Simulation summary

Crystal  Space group  System  measured  Functional  Average volume per atom [Å^3/atom]
Ag2ZnGeS4  I-42m  -  -  PBEsol  20.8
γ-brass Au₉In₄  -  -1.5% (001) biaxial strain  unstrained Au9In4 (P-43m): volume 18.34 Å³/atom (diffraction)  PET-OMat-S (machine-learned potential)  19.5
orthorhombic Pt₅Si₃  Pbam  -  -  PET-OMAD-S (machine-learned potential)  14.8
orthorhombic B₄C₂CoIr₃La₂  C222  -  -  PBEsol  12.5